Task: estimate the r²SCAN result for CsBrO4 (space group I41/amd).
Answer: r2SCAN electronic dielectric constant 2.40

Task: estimate the r2SCAN+rVV10 result for SrP (space group P-62m).
Answer: cell volume per atom 28.1 A^3/atom
When it is measured, the volume is 28.14 Å³/atom (diffraction).

Q: What does r²SCAN give for Sc4Ag2ZnSn2(0001) (space group #164)?
A: The surface formation energy is 0.93 J m-2.

Task: estimate the r²SCAN result for NbGeSb (space group P4/nmm).
Answer: cell volume per atom 19.1 A^3/atom

Q: What does HSE give for ordered ThSe1.5S0.5 (space group #4)?
A: The theoretical direct gap Eg^dir is 2.61 eV.

Task: estimate the r²SCAN result for VOsSi (space group #62).
Answer: B0 219 GPa

Q: What does r²SCAN give for LaIrSbH2 (space group P63/mmc)?
A: The heat of formation is -0.83 eV atom⁻¹.

Q: What does r²SCAN give for cubic rubidium cadmium chloride?
A: The cell volume per atom is 28.3 A^3/atom.
In the lab, RbCdCl3 (Pnma) shows a volume of 26.90 Å³/atom (diffraction).